First-principles data

Formula & Symmetry & observed & Theory & Volume per atom [Å³ per atom] \\
\hline
Sc5Ru4Au & P4/mmm & - & r²SCAN & 16.9 \\
LaBiO4 & C2/c & - & r²SCAN & 14.9 \\
Nb2Mo2Co3 & P3m1 & - & r²SCAN & 13.7 \\
Heusler FeCo2In & Fm-3m & volume = 11.67 Å³/atom (diffraction) & GGA-PBEsol & 12.7 \\
WTiO4 & P21212 & - & SevenNet-l3i5 (machine-learned potential) & 11.4 \\
Y2Ge3 & Immm & - & GGA-PBEsol & 21.1 \\
In3Al2AsSb4 & I-4m2 & - & r²SCAN & 31.3 \\
CaZnP & C2/m & - & PET-OMat-S (machine-learned potential) & 21.5 \\
Cs3NaTe4 & Immm & - & GGA-PBEsol & 47.2 \\
Ca2Ru2BC & P4mm & - & MS-PBEl & 20.8 \\
Hf3ZrS4Te4 & Pm & - & r2SCAN+D3(BJ) & 26.7 \\
Sc8As3PSb4 & I4/mmm & - & MACE-MPA-0 (machine-learned potential) & 23.0 \\
SrSc2S4 & Cmcm & SrSc2S4 (Pnma): volume = 21.44 Å³/atom (diffraction) & GGA-PBEsol & 21.0 \\
TiTaMo3 & Fmm2 & - & GGA-PBEsol & 15.8 \\
Mg8In3 & C2/m & - & r²SCAN & 22.3 \\
Sb2Se3 & P21/m & Sb2Se3 (Pnma): volume = 26.92 Å³/atom (diffraction) & GGA-PBEsol & 28.4 \\
BeSiP2 & Pmn21 & - & GGA-PBEsol & 16.5 \\
Nb5V & C2/m & - & r²SCAN & 17.3 \\
Be2Zn4TeSe5 & Cm & - & PBE0+SOC & 22.0 \\
Au3Ag7 & C2/m & - & GGA-PBEsol & 16.7 \\
Hf6Sn2Ge & P-62m & - & r²SCAN & 21.0 \\
Ta2Ru & Fmmm & - & r²SCAN & 16.5 \\
Rh3Ga & Pmmn & - & PET-OMat-S (machine-learned potential) & 14.2 \\
RaPtBr3Cl3 & Cm & - & GGA-PBEsol & 28.8 \\
SnSe3 & P21/m & - & MS1 & 29.1 \\
TiNi4P2 & P42/mnm & - & r2SCAN+rVV10 & 11.4 \\
Ti2CuPt2 & Fmm2 & - & EAM (force field) & 15.0 \\
Ca2Ag2BiSb & Pmc21 & - & r2SCAN+D3(BJ)-ATM & 25.3 \\
Mo2S2SeTe & C2/m & - & r2SCAN+D3(BJ) & 20.7 \\
alpha′-Ga2S3 & Cc & volume = 21.34 Å³/atom (294 K, diffraction) & r²SCAN & 21.9 \\
AgCu2AlIn3 & Amm2 & - & GGA-PBEsol & 18.2 \\
CaSe & P63/mmc & - & PET-MAD-S 1.6 (machine-learned potential) & 32.0 \\